[DFT (r2SCAN)] ordered Sc₀.₄Ga₀.₂Al₀.₄N (space group R3̄m): lattice constant a = 3.031 Å, lattice constant c = 36.70 Å
[DFT (r2SCAN)] Ba₂GaSnAs (space group P2₁/m): lattice constant a = 7.996 Å, lattice constant b = 4.637 Å, lattice constant c = 10.22 Å, density = 4.943 g/cm³, mean distance to the nearest neighbour = 2.778 Å, β of the conventional cell = 107.5 °
[DFT (r2SCAN)] CaPtF₆ (space group R3̄), cadmium at the calcium position, 1 out of 4: lattice constant a = 5.182 Å, lattice constant c = 14.83 Å, mean distance from the doped site to its 6 nearest neighbours = 2.240 Å, change in volume per atom = -1.828 %
[hybrid DFT (HSE06)] Rb₂KOCl (space group Cmcm): lattice constant a = 4.173 Å, lattice constant b = 14.36 Å, lattice constant c = 9.878 Å, density = 2.934 g/cm³, mean distance to the nearest neighbour = 2.807 Å, shortest distance between two atoms = 2.652 Å
[DFT (r2SCAN)] LaSn (space group P2₁/m): lattice constant a = 4.843 Å, lattice constant b = 4.444 Å, lattice constant c = 6.470 Å, density = 6.625 g/cm³, mean distance to the nearest neighbour = 3.186 Å, mean distance from La to its 7 nearest neighbours = 3.414 Å
[DFT (r2SCAN)] hcp Y (space group P63/mmc), Ta substituting for Y, 1 in 36: lattice constant a = 3.653 Å, lattice constant c = 5.669 Å, mean distance from the doped site to its 12 nearest neighbours = 3.457 Å, change in volume per atom = -2.022 %
[hybrid DFT (HSE06)] Cu₃Nb₂O₈ (space group P1̄), gallium at the niobium position, 1 out of 4 (remark: not the ground state): lattice constant a = 5.230 Å, lattice constant b = 5.345 Å, lattice constant c = 6.119 Å, mean distance from the doped site to its 6 nearest neighbours = 2.186 Å, change in volume per atom = -0.877 %
[DFT (r2SCAN)] MgCdZnSe₃ (space group Cm), indium at the zinc position, 1 out of 6: lattice constant a = 13.91 Å, lattice constant b = 4.235 Å, lattice constant c = 5.947 Å, mean distance from the doped site to its 4 nearest neighbours = 2.723 Å, change in volume per atom = 2.282 %
[DFT (r2SCAN)] α-Ge₃N₄, manganese at the germanium position (site 2 of 2), 1 out of 12: lattice constant a = 8.244 Å, lattice constant c = 5.941 Å, mean distance from the doped site to its 4 nearest neighbours = 1.844 Å, change in volume per atom = 0.380 %
[DFT (r2SCAN)] In₃Ga₄Ge₂ (space group P6̄2m): lattice constant a = 7.158 Å, lattice constant c = 4.327 Å, density = 6.647 g/cm³, mean distance to the nearest neighbour = 2.794 Å, shortest distance between two atoms = 2.713 Å
[DFT (r2SCAN)] Pt2Cu (space group P3m1), Ag substituting for Cu (next to 3 Cu and 9 Pt), 1 in 12: lattice constant a = 5.465 Å, lattice constant c = 6.659 Å, mean distance from the doped site to its 12 nearest neighbours = 2.785 Å, change in volume per atom = 0.926 %
[DFT-PBEsol] Ba₂UCoO₆ (space group Fm3̄m): lattice constant a = 8.269 Å; vs expt.: a = 8.374 Å (experimental value quoted from Galasso)
[hybrid DFT (HSE06)] wolframite-type GaTaO4 (space group P2/c), C substituting for O (next to 2 Ga and 1 Ta), 6.25% C: lattice constant a = 4.550 Å, lattice constant b = 5.732 Å, lattice constant c = 5.021 Å, mean distance from the doped site to its 3 nearest neighbours = 1.837 Å, change in volume per atom = 2.934 %
[hybrid DFT (HSE06)] Rb₂N₃I (space group P4/mbm), bromine at the iodine position, 1 out of 8: lattice constant a = 6.321 Å, lattice constant c = 8.147 Å, mean distance from the doped site to its 18 nearest neighbours = 4.054 Å, change in volume per atom = -0.985 %
[DFT (r2SCAN)] HfTaAg (space group P4/nmm): lattice constant a = 3.415 Å, lattice constant c = 9.684 Å, density = 13.74 g/cm³, mean distance to the nearest neighbour = 2.863 Å, shortest distance between two atoms = 2.835 Å
[DFT (r2SCAN)] Zr₆AlC₄ (space group P2₁/m), cadmium at the aluminum position, 1 out of 4: lattice constant a = 3.392 Å, lattice constant b = 17.81 Å, lattice constant c = 5.889 Å, mean distance from the doped site to its 6 nearest neighbours = 2.858 Å, change in volume per atom = 0.557 %
[DFT (r2SCAN)] YSc₄AlN₆ (space group Pm), lead at the scandium position (site 4 of 4), 1 out of 16: lattice constant a = 4.603 Å, lattice constant b = 4.565 Å, lattice constant c = 7.085 Å, mean distance from the doped site to its 6 nearest neighbours = 2.337 Å, change in volume per atom = 1.370 %
[hybrid DFT (HSE06)] scheelite LuVO₄, antimony at the vanadium position, 1 out of 4: lattice constant a = 5.026 Å, lattice constant c = 11.02 Å, mean distance from the doped site to its 4 nearest neighbours = 1.871 Å, change in volume per atom = 2.027 %
[DFT (r2SCAN)] Cu2HgSiS4 (space group Pmn21), Bi substituting for Hg, 1 in 4: lattice constant a = 7.841 Å, lattice constant b = 6.365 Å, lattice constant c = 6.269 Å, mean distance from the doped site to its 4 nearest neighbours = 2.794 Å, change in volume per atom = 1.767 %
[DFT (r2SCAN)] ordered Cd₀.₂Hg₀.₈Te (space group I4̄), antimony at the tellurium position (next to 4 Hg), 1 out of 15: lattice constant a = 10.38 Å, lattice constant c = 6.548 Å, mean distance from the doped site to its 4 nearest neighbours = 2.724 Å, change in volume per atom = -0.681 %
[DFT (r2SCAN)] TiTa₂Ru₅Al₂ (space group P4/mmm): lattice constant a = 3.091 Å, lattice constant c = 15.24 Å, density = 11.05 g/cm³, mean distance to the nearest neighbour = 2.629 Å, shortest distance between two atoms = 2.582 Å
[DFT (r2SCAN)] ordered Hg₀.₇₅Zn₀.₂₅S₀.₅Se₀.₅ (space group Pmm2): lattice constant a = 4.141 Å, lattice constant b = 8.399 Å, lattice constant c = 5.956 Å
[DFT (r2SCAN)] Cs₂AuSb (space group Cmcm): lattice constant a = 11.71 Å, lattice constant b = 8.001 Å, lattice constant c = 7.298 Å
[hybrid DFT (HSE06)] MgC₂ (space group P4₂/mnm), beryllium at the magnesium position, with 12.5% beryllium (remark: doubtful: the cell's symmetry or starting geometry may have kept it from a lower structure): lattice constant a = 3.870 Å, lattice constant c = 4.962 Å, mean distance from the doped site to its 2 nearest neighbours = 1.754 Å, change in volume per atom = -2.740 %